Computed values

Q: What does DFT (r2SCAN) give for Mg3Ga8As10 (P3m1, trigonal)?
A: The formation energy from the elements is -0.5 eV per atom.

Q: What does DFT (r2SCAN) give for Ir6O (P-3m1, trigonal)?
A: The formation energy from the elements is 0.2 eV per atom.

Task: estimate the DFT (r2SCAN) result for WSi2N4 (R3m).
Answer: formation energy from the elements -1.1 eV per atom

Q: What does hybrid DFT (HSE06) give for Sr12Ta7ReO32 (P1)?
A: The formation energy from the elements is -3.0 eV per atom.

Task: estimate the DFT (r2SCAN) result for TiFeSb (P6_3mc, hexagonal).
Answer: formation energy from the elements -0.3 eV per atom

Q: What does hybrid DFT (HSE06) give for ZnAl2GeN4 (Pmn2_1, orthorhombic)?
A: The formation energy from the elements is -0.9 eV per atom.

Q: What does DFT (r2SCAN) give for LiAlO2 (Fd-3m)?
A: The formation energy from the elements is -3.0 eV per atom.
In the lab, LiAlO2 (P41212) shows a formation enthalpy of -1190 kJ/mol (298 K, Kubaschewski's thermochemical tables).

Q: What does DFT (r2SCAN) give for KBaBiHfO6 (F-43m, cubic)?
A: The formation energy from the elements is -2.5 eV per atom.

Q: What does DFT (r2SCAN) give for LiCa2Mg2AlN4 (P-1, triclinic)?
A: The formation energy from the elements is -1.1 eV per atom.

Q: What does r2SCAN+rVV10 give for HgCd5Te6 (P31m)?
A: The formation energy from the elements is -0.5 eV per atom.

Task: estimate the hybrid DFT (HSE06) result for Zn3GeO2N2 (Pmc2_1, orthorhombic).
Answer: formation energy from the elements -0.9 eV per atom

Task: estimate the r2SCAN+rVV10 result for GeOsSe (Pca2_1, orthorhombic).
Answer: formation energy from the elements 0.1 eV per atom